| crystal | space group | case | theory | remark | ω_max(Γ) [1/cm] | lab value |
|---|---|---|---|---|---|---|
| ZnCdAl2Br8 | P1 | on the lattice of ZnCdAl2Cl8 | HSE06+D3(BJ) | without LO-TO splitting | 464 | - |
| SnTe (tin telluride) | R-3m | - | r2SCAN+rVV10 | without LO-TO splitting | 170 | - |
| BiSbTe2Br2 | Pm | on the lattice of BiSbTe2I2 | optB88-vdW | without LO-TO splitting | 162 | - |
| Cu2HgSnS2Se2 | Fmm2 | - | PET-OMAD-S (machine-learned potential) | without LO-TO splitting | 301 | - |
| BaNi2Pb2O7 | I4/mmm | - | HSE06 | not the ground state; without LO-TO splitting | 680 | - |
| Nb2Fe | P-3m1 | at 2.5 GPa | r2SCAN | without LO-TO splitting | 264 | - |
| Sb2SO6 | C2/c | -2.25% biaxial strain in the (010) plane, other dimensions held | r2SCAN | without LO-TO splitting | 1171 | - |
| K2NiF4-type rubidium tetrafluorozincate | - | - | WC | without LO-TO splitting | 367 | - |
| K3Ag3Sb2 | R-3m | - | r2SCAN | without LO-TO splitting | 200 | - |
| Zn2STe | P3m1 | +3% uniaxial strain along [11-20] | r2SCAN | without LO-TO splitting | 325 | - |
| Ca2InGaN2 | P4mm | at 6 GPa | r2SCAN | without LO-TO splitting | 734 | - |
| SiGe | Amm2 | +3% shear strain between [100] and [001] | GFN1-xTB (tight binding) | without LO-TO splitting | 433 | Si0.5Ge0.5 (diamond-type random alloy, Fd-3m): highest zone-centre phonon = 490 cm⁻¹ (film, 300 K, Raman scattering) |
| Rh5Zn | P4/mmm | - | SevenNet-0 (machine-learned potential) | without LO-TO splitting | 198 | - |
| Pb4SSe3 | P4/mmm | - | PET-OMat-S (machine-learned potential) | without LO-TO splitting | 170 | - |
| LiMgLaPd2 | I-4m2 | - | vdW-DF-cx | without LO-TO splitting | 405 | - |
| Mg2Pb4S5Se | Pmm2 | - | PBEsol | without LO-TO splitting | 297 | - |